Calculated properties

At the r²SCAN level, the Cr_Zr defect (8-fold site) in Mn5Si3-type Zr5Si3 (dopant: Cr, 10%) shows a cell length a of 7.903 Å, a lattice constant c of 5.443 Å, an average nearest-neighbor distance at the 8-coordinate dopant site of 2.695 Å and a volume change per atom of -4.552 %. According to r²SCAN, the lanthanum sulfide La2S3 in C2/m has an E_f of -2.42 eV atom⁻¹. In experiments on La2.667S4 (alloy, I-43d), the formation enthalpy is -1573 kJ/mol (experimental value quoted from earlier thermochemical work). According to HSE06, Al substituting for Pb (site 3 of 3) in Pb3Cd4S5Se2 in P1 (1 in 6) (remark: doubtful: it includes the strain energy of another functional's geometry) has a ΔE_sub of 0.01 eV. At the rVV10 level, In4S2Se3Te in Pm shows an E_f of -0.46 eV atom⁻¹.